HgPb$_{2}$S$_{2}$Te (P3m1, #156) by PET-OMAD-S (machine-learned potential) → lowest zone-centre optic mode frequency (negative when imaginary) 26.10 cm⁻¹
orthorhombic PtSi (Pnma, #62) by r²SCAN → unit-cell parameter a 5.611 Å, cell length b 3.612 Å, c 5.959 Å, crystallographic density D$_{x}$ 12.28 g/cm^3, mean nearest-neighbor separation 2.418 Å, shortest Pt nearest-neighbor distance 2.418 Å [experiment: a = 5.61, b = 3.6, c = 5.95 Å (powder, X-ray diffraction, on the paper's own axes), density = 12.4 g/cm³ (orthorhombic, 298 K)]
AlGa$_{2}$N$_{4}$Y (P$\bar{4}$2m, #111) by PET-OMat-S (machine-learned potential) → atomic volume 13.0 Å^3/atom
AuIn$_{3}$ (Immm, #71) by LDA (remark: doubtful) → mean carrier speed at the Fermi energy 11.17 10⁵ m/s
ordered Si$_{0.125}$Ge$_{0.875}$ (P$\bar{4}$3m, #215) by SevenNet-l3i5 (machine-learned potential) → atomic volume 23.3 Å^3/atom
Rb$_{2}$Te (P6$_{3}$/mmc, #194), external pressure of 3 GPa by vdW-DF-cx → hole eff. mass (directional harmonic avg.) 0.393 m_0
ordered PbSe$_{0.5}$Te$_{0.5}$ (R$\bar{3}$m, #166), +2% biaxial strain parallel to (0001), zero out-of-plane strain by GGA-PBEsol → mean nearest-neighbor separation 3.145 Å, shortest bond length from Pb to its first coordination sphere 3.110 Å, maximum distance from Pb to its first-shell neighbors 3.248 Å
PbV2P4O14 (P-1) by r²SCAN → total magnetic moment per atom 0.19 μB/atom
FeMnNi$_{2}$P$_{2}$ (Pmn2$_{1}$, #31), +1% biaxial strain parallel to (001) by PET-OMat-S (machine-learned potential) → atomic volume 11.3 Å^3/atom
ordered MgS$_{0.875}$Se$_{0.125}$ (P3m1, #156), uniaxially strained by +1% along [0001] by HSE06@PBE → calculated direct band gap 3.649 eV
LaN$_{2}$OTa (Fmmm, #69), uniaxially strained by +2% along [010] by r²SCAN (remark: doubtful) → effective mass of electrons 0.38 m_0
Ga$_{2}$In$_{2}$SSe$_{3}$ (P3m1, #156) by MACE-MPA-0+D3(BJ) (machine-learned potential) → lowest zone-centre optic mode frequency (negative when imaginary) 18.12 cm⁻¹
K2BiCPO7 (P21/m), +4.5% uniaxial strain along [100], other dimensions held by GGA-PBEsol → strain-induced change in total energy 4.073 meV per atom, uniaxial stress (+ tensile, − compressive) 2.011 GPa
Cl$_{4}$CsLa (R$\bar{3}$m, #166) by GGA-PBEsol → formation energy per atom -2.32 eV atom⁻¹
ordered MoS$_{0.25}$Te$_{1.75}$ (Cm, #8), +1% biaxial strain parallel to (001) by rev-vdW-DF2 → strain-induced change in total energy 1.212 meV per atom, mean in-plane stress (negative in compression) 0.868 GPa
KO$_{2}$Sb (R$\bar{3}$m, #166) by MACE-MPA-0 (machine-learned potential) (remark: without LO-TO splitting) → ω$_{max}$(Γ) 319 cm⁻¹